InAsS3 in Cmc21 (gap: own, wavelength: 1064, thickness: 500) was studied in r2SCAN, where its computed height of the onset of absorption above the band gap equals 0.71 eV, its computed Kane energy of the transition across the least direct gap equals 0.39 eV, its refractive index at 1064 nm equals 3.19 and its birefringence at 1064 nm equals 0.343. Within r²SCANh, NaNbO2 in P63/mmc is found to have a volume of 10.8 Å³/atom. In experiments on NaNbO2 (P63/mmc), the volume is 11.01 Å³/atom (diffraction). Cu2CdSiSe4 in I-42m, #121 (temperature: 300, mass of: Cd, mass: 24.3) was studied in Boltzmann equation in r²SCAN, with Cd's mass set to 24.3, where its mean lattice thermal conductivity at 300 K by the Boltzmann equation in r2SCAN, with one element's mass changed equals 3.65 W/(m K), its lattice thermal conductivity in its best direction at 300 K by the Boltzmann equation in r2SCAN, with one element's mass changed equals 3.88 W/(m K), its lattice thermal conductivity in its worst direction at 300 K by the Boltzmann equation in r2SCAN, with one element's mass changed equals 3.18 W/(m K), its ratio of the best direction's lattice thermal conductivity to the worst's at 300 K by the Boltzmann equation in r2SCAN, with one element's mass changed equals 1.22, its mean lattice thermal conductivity with one isotope of each element at 300 K by the Boltzmann equation in r2SCAN, with one element's mass changed equals 3.69 W/(m K) and its mean width of the phonons, as a share of their frequency, at 300 K by the Boltzmann equation in r2SCAN, with one element's mass changed equals 2.83 %. Within r²SCAN+rVV10, Y5InTe4 in I4/m is found to have a bulk modulus of 63 GPa. Within r2SCAN, the (102) surface of Fe5SiB2 in I4/mcm is found to have a work function of 4.67 eV. ordered Sc0.25Al0.75N in Cm, #8 (temperature: 300, grain: 20, mass of: Al, mass: 69.7) was studied in Boltzmann equation in r²SCAN, with Al's mass set to 69.7, where its share of the lattice thermal conductivity that is tunnelling between modes at 300 K by the Boltzmann equation in r2SCAN, with one element's mass changed equals 0.00 %, its share of the heat-carrying phonons' scattering that is by four-phonon collisions at 300 K by the Boltzmann equation in r2SCAN, with one element's mass changed equals 2.0 %, its free path beyond which half of the heat is carried at 300 K by the Boltzmann equation in r2SCAN, with one element's mass changed equals 139.8 nm, its lattice thermal conductivity along a at 300 K by the Boltzmann equation in r2SCAN, with one element's mass changed equals 68.46 W/(m K), its lattice thermal conductivity along b at 300 K by the Boltzmann equation in r2SCAN, with one element's mass changed equals 90.64 W/(m K) and its lattice thermal conductivity along c at 300 K by the Boltzmann equation in r2SCAN, with one element's mass changed equals 61.35 W/(m K). Within r²SCAN+rVV10, FeGa2Se4 in P-3m1, #164 (remark: without scattering by spins) is found to have a lattice thermal conductivity along a at 300 K by the Boltzmann equation in r2SCAN of 4.98 W/(m K), a lattice thermal conductivity along b at 300 K by the Boltzmann equation in r2SCAN of 4.98 W/(m K), a lattice thermal conductivity along c at 300 K by the Boltzmann equation in r2SCAN of 0.93 W/(m K), a mean lattice thermal conductivity with one isotope of each element at 300 K by the Boltzmann equation in r2SCAN of 3.67 W/(m K) and a lattice thermal conductivity in r2SCAN with dispersion forces at 300 K in the best direction of 5.0 W/(m K). Ca3Bi4O12 in Im-3m, #229 was studied in r2SCAN, where its density equals 6.45 g/cm³, its energy above competing phases equals 212 meV/atom, its cohesive energy equals 4.18 eV/atom and its states at Fermi level equals 0.08 per eV per atom. Zr2NbC (100) in C2/m, #12 was studied in r2SCAN, where its surface energy equals 1.37 J/m2. Within r²SCAN+rVV10, the (0001) surface of In4Se3S in R3m is found to have a surface energy of 0.13 J/m2. tribarium silicate in I4/mcm, #140 was studied in HSE06, where its computed least direct gap equals 5.02 eV. Within r²SCAN+U, V2Si2O7 in P-1, #2 is found to have a volume of 10.8 Å³/atom. Within HSE06, on the structure from r²SCAN, of the electrons alone, at long wavelengths, Ba3In2O6 in I4/mmm is found to have a birefringence in HSE06 of 0.053 and a refractive index in HSE06 of 1.986. Fe3O2(O2)3 in R-3 was studied in r²SCAN+U, where its energy of formation equals -0.91 eV/atom. Within r²SCAN+U, Co3(C2O4)(SeO3)2 in C2/m, #12 is found to have an energy of formation of -1.20 eV/atom. CdBe4Te5 in I-4, #82 was studied in r²SCAN+rVV10, where its net moment equals 0.00 μB/atom.